At the PET-OMat-S (machine-learned potential) level, BiRuTi2O6 (R3) (remark: without LO-TO splitting) shows a highest phonon wavenumber at q = 0 (without LO–TO splitting) of 564 cm⁻¹.
According to RPBE, Ge9Si5 (R3m) has a calculated E_g^dir of 0.684 eV.
According to MACE-MPA-0 (machine-learned potential), VSe (Cmcm) (+2% biaxial strain in the (001) plane) (remark: doubtful: it relaxed to a cell whose proportions differ from the given one's by over 8%) has a V/N of 18.2 Å³/atom. Experiment gives unstrained VSe (P63/mmc) a volume of 16.59 Å³/atom (diffraction).
At the PBE level, Ru4Co (P-3m1) shows a magnetization M of 0.29 Bohr magnetons per atom.